First-principles data

crystal	symmetry	system	method	remark	result	experiment
S5SeSnTi2	P3m1	-	r²SCAN+rVV10	-	minimum optical phonon frequency ω_min at the Γ point (imaginary modes negative) 23.36 1/cm	-
Cs2LiAlCl6	Fm-3m	-	vdW-DF-cx	-	G_VRH 18.17 GPa; E_Hill 45.17 GPa; elastic stiffness c11 48.25 GPa; elastic stiffness c12 19.87 GPa; elastic stiffness c44 21.43 GPa	-
Ca2Pt3Rh	R-3m	-	HSE06	-	volume 18.3 Å³ per atom	-
NbAs	I41md	-	BLYP	without LO-TO splitting	highest Γ-point phonon frequency 242 1/cm	highest zone-centre phonon 268.2 cm⁻¹ (non-centrosymmetric body-centred tetragonal (NbAs type), single crystal, 300 K, polarized micro-Raman)
Ge2STe	Cm	-	DD-r²SCANH	-	calculated minimum direct band gap 0.708 eV	-
GeRu2SiY	I4mm	-	r2SCAN	-	electronic DOS in a window of about ±0.2 eV centered on the Fermi energy 0.466 states/eV per atom; Drude ħω_p (rms average over x, y and z) 4.467 eV; in-plane Drude plasma frequency 3.954 eV; Drude plasma energy ħω_p along the c axis 5.346 eV; ρ × λ (directional average) 14.43 10⁻¹⁶ Ω m²; ρλ perpendicular to the c-axis 17.79 10⁻¹⁶ Ω m²	-
AsBiLi6	P-6m2	-	PET-OMat-S (machine-learned potential)	without LO-TO splitting	highest Γ-point phonon frequency 442 1/cm	-
CaGa2PdPt	I-4m2	-	PBEsol	-	volume 18.2 Å³ per atom	-
BaCd2Cs2Se4	C2/m	+3.6% [100] uniaxial strain, lateral dimensions fixed	r2SCAN	-	minimum optical phonon frequency ω_min at the Γ point (imaginary modes negative) 32.85 1/cm; mean electronic dielectric constant ε_∞ 4.433; orientationally averaged refractive index in the long-wavelength limit 2.106	-
Ba2Cl3S3SrTl3	Cm	-	optPBE-vdW	-	directionally averaged hole effective mass (harmonic mean) 1.157 mₑ; enthalpy of mixing ΔH_mix from the R3m end members SrTlSCl and BaTlSCl 0.381 meV per atom	-
Mg4S5Zn	R3m	-	r2SCAN	-	minimum optical phonon frequency ω_min at the Γ point (imaginary modes negative) 47.39 1/cm	-
PbMgC2O6	R-3	-	mBJ	doubtful	electron band mass 1.67 mₑ	-
FeGaMnNi	F-43m	at a pressure of 5 GPa	MACE-MPA-0 (machine-learned potential)	-	minimum optical phonon frequency ω_min at the Γ point (imaginary modes negative) 218.4 1/cm	-
AsS4Sc	P-1	-	vdW-DF3-opt1	-	volume 22.0 Å³ per atom	-
ClH2LuS2	P2_1/m	-	BEEF-vdW	-	E_form -1.14 eV/atom	-
BaC4Mg3N8	R-3m	-	PET-OMAD-S (machine-learned potential)	doubtful: the cell and its end members may not have kept one structure	enthalpy of mixing ΔH_mix from the R-3m end members MgCN2 and BaCN2 91.29 meV per atom	-
nickel germanate	Fd-3m	at a pressure of 12 GPa	PBEsol	-	maximum site-projected spin moment 1.554 μB	Ni2GeO4 (cubic, Fd-3m) at ambient pressure: ordered moment 2.2 μB (for Ni, 4.2 K)
Al2GaN3	P3m1	at a pressure of 3 GPa	r2SCAN	-	lattice parameter along the a axis 3.106 Å; length of lattice vector c 7.611 Å; mass per unit volume 4.327 g cm⁻³; mean nearest-neighbour distance 1.888 Å; shortest Ga–X distance (X in the first shell) 1.921 Å; longest Ga bond length in the first coordination shell 1.951 Å	-
Al2NiPt	Cm	-	r2SCAN	-	volume 13.4 Å³ per atom	-
BiGaO4	Cmmm	+6.75% shear deformation between [100] and [001]	HISS	-	calculated minimum direct band gap 2.409 eV; strain energy 12.43 meV per atom; shear stress τ 5.225 GPa	-
Cu2SbSn	R-3m	-	r2SCAN	-	minimum optical phonon frequency ω_min at the Γ point (imaginary modes negative) 87.53 1/cm	-
AlCo2Si2	P-3m1	biaxial ε_∥ = -0.75%, (10-10) plane	PBEsol	-	volume 11.9 Å³ per atom	-
BaBiBrCd	R-3m	-	PET-OMAD-S (machine-learned potential)	-	volume 34.8 Å³ per atom	-
BrClGe	Pnma	at the lattice parameters of GeClI	HSE06	-	calculated VBM–CBM gap 3.45 eV	-